DFT results

At the PBE0 level, zinc-blende boron phosphide (remark: of the electrons alone, at long wavelengths) shows a refractive index (RI) of 2.87 and a refractive index anisotropy (Δn) of 0.000. Experiment gives it a refractive index of 3.34 (at 458 nm, 298 K, Brewster angle).
At the vdW-DF2 level, olivine lithium iron phosphate shows a Fe spin moment of 3.31 μ_B. In the lab, LiFePO4 (Pnma) shows an ordered moment of 3.93 μB (olivine, single crystal, for Fe, 10 K, single-crystal neutron diffraction).
According to HSE06+D3, TiRh [P4/mmm, no. 123] has a Ti spin moment of 0.44 μ_B.
At the DFT-LDA level, NaB15 [Imma, no. 74] shows a lattice constant a of 5.766 Å, a length of lattice vector b of 10.178 Å and a length of lattice vector c of 8.289 Å. Experimentally, it has a = 5.847, b = 10.298, c = 8.415 Å (diffraction, on the paper's own axes).
According to PBEsol-1/2, Sm2Mn3Sb4S12 [C2/m, no. 12] (on the r2SCAN structure) (remark: 4f levels left out) has a calculated bandgap of 1.9 eV. Experiment gives Sm2Mn3Sb4S12 (C2/m) an optical gap of 1.5 eV.
At the HSE06 hybrid DFT level, spinel magnesium chromite shows a lattice constant a of 8.323 Å. In the lab, it shows a = 8.335 Å (spinel, single crystal).
At the r²SCAN0 level, orthorhombic potassium thioantimonate shows a calculated bandgap of 4.5 eV.
According to B3LYP, Mg3Al2Si3O12 [Ia-3d] (remark: the highest polar mode's) has a frequency of the q = 0 transverse optical mode of 962 1/cm.